- Ba2Ta4Se3S5 [#6]: r2SCAN+rVV10 density 7.13 g/cm³, energy above competing phases 115 meV/atom, cohesive energy 5.81 eV/atom, states at Fermi level 0.08 per eV per atom
- Zr5FeAu2 [Pnma]: r2SCAN magnetic moment 0.0 μB per atom
- CrFeAl10 [#149]: r2SCAN formation energy -0.1 eV per atom
- spinel Hf3N4: r2SCAN magnetic moment 0.0 μB per atom
- Ru2AgP3 [#31]: r2SCAN+rVV10 density 7.23 g/cm³, energy above competing phases 291 meV/atom, cohesive energy 4.81 eV/atom, states at Fermi level 0.40 per eV per atom
- AlZr3N5 [P21/m]: r2SCAN density 5.36 g/cm³, energy above competing phases 51 meV/atom, cohesive energy 6.67 eV/atom
- o-ErMnO3: r2SCAN+U (remark: 4f moments left out) magnetic moment 0.8 μB per atom
- GdSc3O6 [#73]: r2SCAN (remark: the magnetic order is undecided) magnetic moment 0.7 μB per atom
- WMo2N3 [#162]: r2SCAN magnetic moment 0.0 μB per atom
- Mg4HfTa3O10 [#2], ISPIN = 1: r2SCAN density 7.81 g/cm³, cohesive energy 6.50 eV/atom
- K3AsSe2S2 [#62]: HSE06 formation energy -0.9 eV per atom
- Hf2GeN4 [#74]: r2SCAN formation energy -1.3 eV per atom
- Cu2Hg2SiSe5 [C2]: r2SCAN+rVV10 calculated band gap 0.1 eV
- CaScIO6 [#163]: r2SCAN magnetic moment 0.0 μB per atom
- YBe[BO3(OH)](OH) [#14]: HSE06 calculated least direct gap 6.82 eV
- PtVSbS6 [#10]: HSE06+D3 magnetic moment 0.0 μB per atom
- SrLa2Al2CrO9 [#139]: HSE06 volume 11 Å³ per atom
- Hf2V5Ni3 [P2/m]: r2SCAN magnetic moment 0.1 μB per atom
- Sr3NiPd8 [R3m], (01-12) surface: PBEsol surface energy 1.3 J/m²
- Ti4Ru3Cu3 [#11]: r2SCAN formation energy -0.5 eV per atom
- CaBi2SiO6 [#62]: r2SCAN calculated band gap 3.4 eV
- TaW2N5 [Pca21]: r2SCAN calculated band gap 0.7 eV
- defect chalcopyrite HgAl2Se4: r2SCAN volume 26 Å³ per atom; vs expt.: volume = 24.99 Å³/atom (diffraction)
- GeMo2N4 [#38]: r2SCAN largest atomic moment 0.92 μB, magnetisation 0.00 T, size of the spin polarisation at Fermi level 0.00 %, lead of parallel spins over the best other order -119 meV per magnetic atom
- CuCdO2 [#123]: r2SCAN+U volume 11 Å³ per atom
- Y2Fe3RhGe4 [#72]: r2SCAN (remark: the magnetic order is undecided) largest atomic moment 2.70 μB, magnetisation 0.00 T, size of the spin polarisation at Fermi level 0.00 %, lead of parallel spins over the best other order -3 meV per magnetic atom
- RbCdAs [P4/nmm]: r2SCAN+rVV10 bulk modulus 29 GPa
- Li2FeO3 [#12]: r2SCAN+U calculated least direct gap 0.50 eV
- Nb2O3I4 [C2/c], (201) surface: r2SCAN+D4 surface energy 0.2 J/m²
- Na2ZnSn [#194]: r2SCAN+rVV10 formation energy -0.2 eV per atom
- GeSi2N4 [Fd-3m]: r2SCAN magnetic moment 0.0 μB per atom
- CsFeO2 [Pna21]: a learned potential, harmonic, on a structure that the potential relaxed and DFT didn't lowest optical phonon at Γ (negative if imaginary) by a learned potential -10 cm⁻¹, highest phonon at Γ without the LO shift by a learned potential 817 cm⁻¹, lowest phonon among the waves that double the cell (negative if imaginary) by a learned potential 29 cm⁻¹, top of the phonon spectrum by a learned potential 818 cm⁻¹